DFT results

Compound  Space group  Theory  Result  expt.
PbNb2O6  R3  DFT (r2SCAN)  volume 13.7 Å³/atom  PbNb2O6 (R3m): volume = 13.62 Å³/atom (diffraction)
Rh3Ti4V  I4/mmm  DFT (r2SCAN)  field gradient Vzz (Ti) 0.32 ×10²¹ V/m²; field gradient's asymmetry (Ti) 0.61; quadrupole coupling size (Ti) 1.93 MHz; highest NQR line (Ti) 0.398 MHz; field gradient Vzz (V) 1.17 ×10²¹ V/m²; field gradient's asymmetry (V) 0.00  -
Ga6ScZr2  P6/mmm  DFT (r2SCAN)  bulk modulus 106 GPa  -
Ca2Pt3Sn5  Pnma  DFT (r2SCAN)  mean Bader basin volume (Ca) 13.6 Å³; mean Bader basin volume (Pt) 26.6 Å³; mean Bader basin volume (Sn) 22.6 Å³  -